{"formula": "Mg2CdZnS4", "sg": "P-4m2", "xc": "DFT (PBEsol)", "mean electron effective mass [electron masses]": 0.20}
{"formula": "Sc2C", "sg": "P-3m1", "case": "-1% biaxial strain in the (0001) plane", "xc": "r2SCAN meta-GGA", "density of states within about 0.2 eV of the Fermi level [states/eV per atom]": 0.745, "mean Fermi velocity [10⁵ m/s]": 2.236, "energy relative to the unstrained cell [meV/atom]": 2.850, "mean in-plane stress, positive in tension [GPa]": -2.631}
{"formula": "Mg2BaP2", "sg": "#164", "xc": "r2SCAN meta-GGA", "energy relative to the I4/mmm structure [meV/atom]": -28.90}
{"formula": "GeSi3", "sg": "R-3", "case": "+1% biaxial strain in the (0001) plane, other dimensions held", "xc": "PET-OMAD-S (machine-learned potential)", "energy relative to the unstrained cell [meV/atom]": 2.189, "mean in-plane stress, positive in tension [GPa]": 1.836}
{"formula": "Al4W3VNb4", "sg": "#10", "xc": "r2SCAN meta-GGA", "theoretical band gap [eV]": 0.00}
{"formula": "SnBr4", "sg": "P-43m", "case": "on the lattice of SnCl4", "xc": "MS2", "theoretical smallest direct gap [eV]": 2.372}
{"formula": "MnCuPt8", "sg": "P4/m", "xc": "DFT (PBEsol)", "remark": "not the ground state", "theoretical band gap [eV]": 0.00}
{"formula": "Ag4Pd2Ba", "sg": "#139", "xc": "r2SCAN meta-GGA", "density of states within about 0.2 eV of the Fermi level [states/eV per atom]": 0.300}
{"formula": "Al2GaN3", "sg": "#36", "xc": "r2SCAN meta-GGA", "density [g/cm³]": 4.277, "mean distance to the nearest neighbour [Å]": 1.896, "lattice constant a [Å]": 9.391, "lattice constant b [Å]": 5.420, "lattice constant c [Å]": 5.056, "mean distance from the Ga site to its 4 nearest neighbours [Å]": 1.953}
{"formula": "Zn3Be2S5", "sg": "#160", "xc": "DFT (PBEsol)", "theoretical band gap [eV]": 2.61}
{"formula": "TaKO3", "sg": "#221", "case": "+3.6% shear, axes [110] and [001]", "xc": "AM05", "theoretical smallest direct gap [eV]": 2.561, "experiment": "unstrained TaKO3 (Pm-3m): smallest direct gap 4.35 eV (single crystal, spectroscopic ellipsometry)"}
{"formula": "Rb2I2BrCl", "sg": "#8", "case": "+1.12% shear, axes [001] and [010]", "xc": "B1WC", "theoretical smallest direct gap [eV]": 3.052}